First-principles data

Crystal, Symmetry, Case, Theory, Remark, Result, experiment
ordered CaBr3.5Cl0.5, No. 1, -, HSE06, -, calculated electronic band gap 2.91 eV, -
La3TeS2, No. 164, -, PBEsol, -, E_f -2.02 eV atom⁻¹, -
PrTeF, No. 129, -, WC, -, maximum local spin moment 2.055 μB, -
ordered LiAl0.5Ga0.5I4, No. 5, -, PBEsol, doubtful: it relaxed to a cell whose proportions differ from the given one's by over 8%, me* 0.95 m₀, -
AuSbS, No. 31, -, r2SCAN, doubtful: it relaxed to a cell whose proportions differ from the given one's by over 8%, volume 25.1 Å^3/atom, -
ordered K2S0.5Te0.5, No. 166, -, PBEsol0, -, calculated electronic band gap 3.46 eV, -
strontium mercury indium germanide (SrHgIn2Ge), No. 107, -, r2SCAN, -, E_f -0.36 eV atom⁻¹, -
Ba3Sr3AsP2Br3, Cm, -, r2SCAN, -, crystallographic density Dx 4.137 g/cc; average nearest-neighbor distance ⟨dNN⟩ 3.154 Å; lattice parameter a 7.979 Å; lattice parameter b 13.82 Å; c-axis length 8.103 Å; lattice parameter β (conventional cell) 109.2 deg, -
strontium palladium phosphide (SrPdP), No. 194, -, MS-B86bl, -, E_f -0.98 eV atom⁻¹, -
CsRbNiO2, Cmcm, -, PBEsol, -, Poisson's ratio νH in the Hill approximation 0.318; polycrystalline longitudinal sound velocity 3.085 km s⁻¹; isotropic aggregate VS 1.595 km s⁻¹; θD from elastic constants 184.9 K, -
HfTaN, Cmmm, on the lattice of HfZrN, r2SCAN, -, electronic density of states near the Fermi level (within about 0.2 eV) 0.516 states/eV per atom; Drude plasma energy ħω_p averaged over directions 4.407 eV; direction-averaged ρλ 12.63 10⁻¹⁶ Ω m², -
CdHg3Te4, P-4m2, on the lattice of MgHg3Te4, PET-MAD-S 1.6 (machine-learned potential), -, lowest optical-branch frequency at the BZ center (negative for an imaginary mode) 13.62 cm⁻¹, -
ordered Hg0.25Cd0.75S0.5Te0.5, No. 156, -, SCAN, doubtful: it includes the strain energy of another functional's geometry, E_f -0.48 eV atom⁻¹, -
La-Pt-Cd compound La2Pt2Cd, No. 12, -, PBEsol, -, electronic density of states near the Fermi level (within about 0.4 eV) 0.658 states/eV per atom; maximum zone-centre phonon frequency ω_max of the modelled cell 158.6 cm⁻¹, -
ZrS2Br2, No. 12, +2% biaxial strain in the (001) plane, HSE06+D3, -, lowest optical-branch frequency at the BZ center (negative for an imaginary mode) 54.64 cm⁻¹, -
4Hb-tantalum disulphide, -, -0.75% biaxial strain in the (11-20) plane, r²SCAN+D3(BJ), -, lowest optical-branch frequency at the BZ center (negative for an imaginary mode) 20.72 cm⁻¹, -
inverse perovskite barium lithium fluoride, -, -, PET-MAD-S 1.6 (machine-learned potential), -, volume 12.6 Å^3/atom, -
Ta-Sn compound Ta3Sn, No. 65, -, PBEsol, -, electronic density of states near the Fermi level (within about 0.4 eV) 0.703 states/eV per atom, -
Pb3Pt3ScLu2Li3, No. 44, -, HSE06, -, calculated lowest direct band-gap energy E_dir 0.656 eV, -
Sr2ZnO2Cl2, C2/m, -, AM05, without LO-TO splitting, ω_max(Γ) 704 cm⁻¹, -
cesium potassium palladium iodide (CsKPdI4), No. 47, -, r2SCAN, -, maximum zone-centre phonon frequency ω_max of the modelled cell 200.2 cm⁻¹, -
sodium bismuth tin oxide (NaBiSn2O6), No. 44, -, r²SCAN+D3(BJ)-ATM, -, E_f -1.74 eV atom⁻¹, -
Zr6CSb, No. 148, -, PBEsol, -, lowest optical-branch frequency at the BZ center (negative for an imaginary mode) 64.45 cm⁻¹; ab-plane electron-phonon resistivity at 300 K 100.6 μΩ cm; c-axis resistivity due to electron-phonon scattering at 300 K 95.53 μΩ cm; electron-phonon coupling strength λ 0.475; conduction-electron mean free path at 300 K 2.775 nm, -
Ag2Ga2Se3Te, C2, -, SOGGA, -, calculated lowest direct band-gap energy E_dir 0.276 eV, -
YNbGa, P4/nmm, on the lattice of YNbSi, r2SCAN, doubtful, Drude ħω_p (c-axis component) 2.157 eV; out-of-plane (c-axis) ρλ product 42.10 10⁻¹⁶ Ω m², -
ordered Mg0.4Zn0.6S0.2Te0.8, No. 160, -, r²SCAN+D3(BJ)-ATM, -, direction-averaged optical dielectric constant 6.359; zero-frequency electronic refractive index (directional average) 2.522, -
Ba2ZrNbO6, Fm-3m, at 6 GPa, r²SCAN+SOC, -, electronic density of states near the Fermi level (within about 0.2 eV) 0.209 states/eV per atom, -
Mg2Ge2P3Bi, No. 5, -, HLE16, -, me* 0.15 m₀, -
V-Mn-Ir-Ru compound V2MnIr2Ru, No. 107, -, PBEsol+DMFT, -, calculated electronic band gap 0.00 eV, -
BiAuOS, No. 67, -, r2SCAN, -, electronic density of states near the Fermi level (within about 0.2 eV) 0.029 states/eV per atom, -
titanium boride (Ti2B), No. 160, -, SevenNet-l3i5 (machine-learned potential), without LO-TO splitting, ω_max(Γ) 780 cm⁻¹, -
CuPtAsS2, No. 36, -, HISS, -, volume 17.3 Å^3/atom, volume 17.45 Å³/atom (diffraction)